First-principles data

## rhombohedral SnCu4P10 [No. 160]
HSE06 results
calculated band gap: 1.05 eV

## rucklidgeite (Bi2PbTe4)
HSE06 results
calculated band gap: 0.93 eV
expt.: band gap 0.23 eV (an indirect gap, at 17 K, by angle-resolved photoemission, on a single crystal)

## monoclinic WMnMg2O6 [No. 14]
r2SCAN results
calculated band gap: 1.25 eV

## δ-V2LiO5
r2SCAN results
calculated band gap: 0.65 eV

## monoclinic titanium trisulfide (TiS3) [No. 11]
optB86b-vdW results
calculated band gap: 0.27 eV
expt.: band gap 1.07 eV (optical absorption)

## trigonal lutetium oxysulfide (Lu2O2S) [No. 164]
HSE06 results
calculated band gap: 4.23 eV
expt.: band gap 4.48 eV (powder, diffuse reflectance)

## monoclinic ThCu2Na2S4 [No. 12]
HSE06 results
calculated band gap: 1.85 eV

## triclinic ordered Rb0.75K0.25NbP2O8 [No. 2]
HSE06 results
calculated band gap: 4.44 eV

## orthorhombic OsRe2Ti3Si3 [No. 38]
r2SCAN results
calculated band gap: 0.00 eV

## tetragonal BeCd3Se4 [No. 121]
G0W0 with spin-orbit coupling results
calculated band gap: 2.22 eV

## kesterite-type CZTS
HSE06+D3 results
calculated band gap: 1.54 eV

## orthorhombic GaPdBa [No. 62]
r2SCAN results
calculated band gap: 0.00 eV

## CuBe2AlTe4 [I-42m]
r2SCAN+rVV10 results
calculated band gap: 1.82 eV

## monoclinic copper chromium selenophosphate (CuCrP2Se6) [No. 5]
r2SCAN results
calculated band gap: 0.71 eV

## cubic AlAg2Sc [No. 225]
r2SCAN results
calculated band gap: 0.00 eV

## tetragonal Tl3CdMg4 [No. 123]
r2SCAN results
calculated band gap: 0.00 eV

## tetragonal ordered Cd0.75Zn0.25Te [No. 121]
HSE06 results
calculated band gap: 1.71 eV

## triclinic CuGe12Si16As3 [No. 1]
evGW0 results
calculated band gap: 0.57 eV

## CaBe8Cd7Ge16P32 [I-4]
r2SCANh results
calculated band gap: 1.75 eV

## orthorhombic ordered Mg0.4Cd0.6Se [No. 36]
HSE06 results
calculated band gap: 2.35 eV

## tetragonal Nd3Si6N11 [No. 100]
r2SCAN results
remark: 4f levels left out
calculated band gap: 3.42 eV

## orthorhombic SnCu2Tl2Te4 [No. 42]
HSE06 results
calculated band gap: 0.77 eV

## tetragonal GaZnCuS3 [No. 122]
HSE06 results
calculated band gap: 2.31 eV

## monoclinic ZnMg5O6 [No. 12]
HSE06 results
calculated band gap: 5.55 eV

## tetragonal Mn2CaF6 [No. 136]
r2SCAN+U results
calculated band gap: 4.14 eV

## orthorhombic BaTeS3 [No. 62]
DD-r2SCANH with spin-orbit coupling results
calculated band gap: 3.04 eV

## trigonal ordered Sr0.875Ca0.125Ta4O11 [No. 149]
HSE06 results
calculated band gap: 5.10 eV

## B2 OsTi
r2SCAN results
calculated band gap: 0.00 eV
expt.: band gap 0 eV (B2, a metal, no gap)

## rhombohedral SnIn2ZnO6 [No. 146]
HSE06 results
calculated band gap: 3.01 eV

## rutile tin dioxide [No. 136]
HSEsol results
calculated band gap: 3.07 eV
expt.: band gap 3.6 eV (bulk)

## tetragonal Ga2CuAsS2 [No. 119]
DD-RSH-CAM with spin-orbit coupling results
calculated band gap: 1.44 eV

## Ca3ZnMnO6 [R-3c]
r2SCAN results
calculated band gap: 3.01 eV